Within r²SCAN+U+rVV10, C6H20CuNiO16 [P-1] is found to have an effective DOS Nv (T = 300 K) of 5.3e+20 per cm³, a splitting between the top valence band and the next same-spin band of 0.86 eV and an absolute energy difference between the majority- and minority-spin VBMs of 0.33 eV.
hexagonal Sc3Cu2Ag3 [P-62m] was studied in r2SCAN, where its reflectivity at 450 nm equals 47 %, its reflectivity at 550 nm equals 55 %, its reflectivity at 633 nm equals 58 % and its reflectivity at 650 nm equals 57 %.
Within r²SCAN+rVV10, rhombohedral PaHSeCl [R3m] is found to have an interband ε2 averaged over 800–2500 nm of 2.5.
Within r2SCAN, SrAl4O7 [C2/c] is found to have a rigidity modulus of 52.8 GPa, an elastic modulus of 137 GPa, a Poisson ratio (ν) of 0.30, a density of 3.25 g/cm^3, a bulk modulus B of 113 GPa and a universal anisotropic index of 0.46. In experiments on SrAl4O7 (β, orthorhombic, Cmme), the density is 4.84 g/cm³ (single crystal, X-ray density, phase prepared at high pressure).
Within r²SCAN+rVV10, hexagonal ordered Cs2Rb0.5Na0.5Bi [P-6m2] is found to have a calculated minimum direct band gap of 0.36 eV and a bandgap calculated with spin–orbit coupling (SOC) of 0.00 eV.
tetragonal Sc3AgO [I4/mcm] was studied in r2SCAN, where its closest Sc–O contact distance equals 2.22 Å and its closest Sc–Ag contact distance equals 2.83 Å.
Within r2SCAN, tetragonal Nb2VIr [P42/mmc] is found to have an interband ε2 at 3 eV of 20 and an interband ε2 at 5 eV of 13.
Within r²SCAN+rVV10, monoclinic Cs3Mg2PaS6 [C2/m] is found to have a ⟨V_Bader⟩(Cs) of 33.4 Å³, a ⟨V_Bader⟩(Mg) of 6.1 Å³, a ⟨V_Bader⟩(Pa) of 18.7 Å³ and a ⟨V_Bader⟩(S) of 31.5 Å³.
Within r2SCAN, orthorhombic PdPt3Si2 [Pmc21] is found to have a number of 4d electrons per palladium atom in filled states of 9.3, a normalized first moment of the occupied Pd 4d projected density of states about EF of -3.42 eV, a number of 5d electrons per platinum atom in filled states of 9.0, a normalized first moment of the occupied Pt 5d projected density of states about EF of -4.25 eV, a number of 3p electrons per silicon atom in filled states of 2.8 and a normalized first moment of the occupied Si 3p projected density of states about EF of -5.31 eV.
Within r2SCAN, tetragonal CaAu2Zn6 [P4/mmm] is found to have an interband ε2 at 3 eV of 8.8 and an interband ε2 at 5 eV of 2.8.
Within r2SCAN, tetragonal Ba2Pd3Sn4Bi [P-4m2] is found to have a L* value of 77, a CIELAB a* of 1, a CIELAB b* of 6 and a C* value in CIELAB color space of 6.
cubic SrAu2Bi [Fm-3m] was studied in r²SCAN+rVV10, where its Drude plasma frequency equals 6.20 eV, its rms band velocity at the Fermi level equals 8.49 ×10⁵ m/s and its resistivity–mean free path product (ρλ) equals 11.8 ×10⁻¹⁶ Ω m².
tetragonal In12GeBi3 [P4/mmm] was studied in r2SCAN, where its number of 5s electrons per indium atom in filled states equals 1.4, its normalized first moment of the occupied In 5s projected density of states about EF equals -4.40 eV, its number of 5p electrons per indium atom in filled states equals 1.6, its normalized first moment of the occupied In 5p projected density of states about EF equals -3.71 eV, its number of 4s electrons per germanium atom in filled states equals 1.7 and its normalized first moment of the occupied Ge 4s projected density of states about EF equals -7.51 eV.
Within r2SCAN, tetragonal V3P2 [P4/m] is found to have a ρ × λ (worst axis) of 36.9 ×10⁻¹⁶ Ω m² and a degree of spin polarization of the current of 16 %.
BaU2Te5 [I4/mcm] was studied in r²SCAN+rVV10, where its elastic tensor component C11 equals 77.2 GPa, its elastic tensor component C12 equals 46.5 GPa, its elastic tensor component C13 equals 21.5 GPa, its elastic tensor component C33 equals 58.2 GPa, its elastic tensor component C44 equals 22.3 GPa and its elastic tensor component C66 equals 34.0 GPa.
Within r²SCAN+rVV10, triclinic C7H5Cl2FN2O3 [P-1] is found to have a hole eff. mass (10° from a) of 4.3 m0, a hole effective mass along a direction 18° from [01−1] of 16 m0 and a hole effective mass along a direction 14° from [011] of 41 m0.
C6H6AgLiN4 [P21/c] was studied in r²SCAN+rVV10, where its atomic volume equals 12.3 A^3/atom. In the lab, it shows a volume of 14.04 Å³/atom (200 K, diffraction).
Within r2SCAN, tetragonal Nb5Mo4Al [P4/mmm] is found to have a number of 4d electrons per niobium atom in filled states of 4.2, a normalized first moment of the occupied Nb 4d projected density of states about EF of -2.24 eV, a number of 4d electrons per molybdenum atom in filled states of 5.2, a normalized first moment of the occupied Mo 4d projected density of states about EF of -2.09 eV, a number of 3p electrons per aluminum atom in filled states of 2.2 and a normalized first moment of the occupied Al 3p projected density of states about EF of -2.97 eV.
Within r²SCAN+rVV10, triclinic C9H25NOPbSi2 [P-1] is found to have a rigidity modulus of 3.7 GPa, an elastic modulus of 9.7 GPa, a Poisson ratio (ν) of 0.31, a density of 1.87 g/cm^3, a bulk modulus B of 8.4 GPa and a universal anisotropic index of 2.1.
Within r2SCAN, orthorhombic Eu2Co2GeC [Immm] is found to have an EFG tensor eigenvalue Vzz for C of -3.50 ×10²¹ V/m² and a C-site field-gradient asymmetry parameter of 0.08.
monoclinic Li4RhOsO6 [C2] was studied in r2SCAN, where its closest Os–O contact distance equals 1.98 Å, its closest Rh–O contact distance equals 2.05 Å and its closest Li–O contact distance equals 2.07 Å.
tetragonal MgZr4Ag [P4/mmm] was studied in r2SCAN, where its calculated Eg equals 0.00 eV.
Sc3AuGa5 [P-62m] was studied in r2SCAN, where its ρ × λ (worst axis) equals 27.6 ×10⁻¹⁶ Ω m².
orthorhombic Sr2Al3Si [Pmm2] was studied in r2SCAN, where its elastic tensor component C11 equals 125 GPa, its elastic tensor component C12 equals 14.8 GPa, its elastic tensor component C13 equals 35.2 GPa, its elastic tensor component C22 equals 76.5 GPa, its elastic tensor component C23 equals 12.8 GPa and its elastic tensor component C33 equals 135 GPa.
Within r2SCAN, cubic Zr6RhBi [Pm-3] is found to have a volume-normalized absorption cross section of a small nanosphere in water (400–700 nm) of 17 μm²/μm³ and a volume-normalized absorption cross section of a small nanosphere in water (700–1350 nm) of 2.8 μm²/μm³.
Within r2SCAN, rhombohedral ordered Ba0.5Sr0.5CrO4 [R-3] is found to have a bulk/shear modulus ratio of 2.56, a speed of sound (longitudinal) of 4.19 km/s, a transverse acoustic velocity of 2.12 km/s, an average sound velocity of 2.38 km/s, a TD of 285 K and a glass limit of κ_lat of 0.76 W m⁻¹ K⁻¹.
Within r2SCAN, Ti2AuGa3 [Imm2] is found to have a ρ × λ (worst axis) of 54.4 ×10⁻¹⁶ Ω m².
half-Heusler ZrIrSb was studied in r2SCAN, where its ⟨V_Bader⟩(Zr) equals 14.3 Å³, its ⟨V_Bader⟩(Ir) equals 25.0 Å³ and its ⟨V_Bader⟩(Sb) equals 24.1 Å³.
Within r2SCAN, Sr3AgAl3Ge2 [P-62m] is found to have a position of the reflectivity dip of 410 nm and a R at the reflectance dip of 52 %.
Within r2SCAN, hexagonal LaIrSb [P-62m] is found to have an average Bader charge of La of 1.48 e, an average Bader charge of Ir of -1.32 e and an average Bader charge of Sb of -0.16 e.
Within r²SCAN+rVV10, monoclinic InNpI6 [C2] is found to have a total magnetic moment per atom of 0.00 μ_B/atom.
Within r2SCAN, rhombohedral Mg4AuGa [R-3m] is found to have an average Bader charge of Mg of 1.46 e, an average Bader charge of Au of -2.99 e and an average Bader charge of Ga of -2.87 e.